Calculated properties

At the GFN1-xTB (tight binding) level, ordered Si₀.₅Ge₀.₅ (space group R-3m) shows a softest optical mode frequency at q = 0 (negative if unstable) of 68.86 cm^-1.

At the SevenNet-0 (machine-learned potential) level, PTaO4 (space group Cmmm) shows a bulk modulus K of 280 GPa.

According to DFT (PBE), WReO6 (space group P4/mmm) (-3% biaxial strain in the (110) plane) (remark: doubtful) has a strain energy Es of 37.08 meV/atom.

Experiment gives unstrained PdCu3 (Pm-3m) a volume of 12.56 Å³/atom (diffraction). At the MEAM (force field) level, L12 PdCu₃ (biaxially strained by -2% in the (001) plane) shows an atomic volume of 11.9 A^3/atom.

According to MS2, TiMoGe₂Si₂ (space group F222) has a theoretical band gap of 0.00 eV.

According to DFT-LDA, CoAgSnSb (space group Pmn21) (remark: doubtful: it includes the strain energy of another functional's geometry) has an E_form of 0.18 eV atom⁻¹.

At the DFT-LDA level, ordered NiGe₀.₂₅Si₀.₇₅ (space group Pm) (remark: doubtful: it includes the strain energy of another functional's geometry) shows an E_form of -0.53 eV atom⁻¹.

At the MS2 level, ordered SnSe₁.₂₅Te₀.₇₅ (space group Pm) (cell parameters taken from W₄Se₅Te₃) shows a mean density of states in a window of roughly ±0.4 eV centred on EF of 0.386 states/eV per atom.

At the r2SCAN meta-GGA level, Ta₂Nb₃C₂N₃ (space group Amm2) shows a longest N–X distance (X = first-shell neighbor) of 2.254 Å.

At the PBEsol+D3 level, LaTeCl (space group P4/nmm) (uniaxially strained by -3.6% along [110]) (remark: without LO-TO splitting) shows a highest Γ-point phonon frequency of 276 cm^-1.

According to DFT (PBEsol), Ga₂Al₂GeO₈ (space group C2/m) has an E_form of -2.31 eV atom⁻¹.

According to MACE-MPA-0 (machine-learned potential), a 2D form of ScInTe₃ (scandium indium telluride) has a softest optical mode frequency at q = 0 (negative if unstable) of 21.18 cm^-1.

At the DFT (PBE) level, Ta₃GeSi₅ (space group Cm) shows a mean density of states in a window of roughly ±0.2 eV centred on EF of 0.281 states/eV per atom.

At the DFT (PBEsol) level, AgY₂Ge₂ (silver yttrium germanide) (space group P4/mbm) shows a mean density of states in a window of roughly ±0.2 eV centred on EF of 0.499 states/eV per atom.

At the DFT (PBE) level, InGaAlSb₃ (indium gallium aluminum antimonide) (space group Imm2) (uniaxially strained by +0.5% along [001]) shows a theoretical band gap of 0.26 eV.

According to DFT-LDA, GeSc₂Te₄ (space group Cmme) has an atomic volume of 27.3 A^3/atom.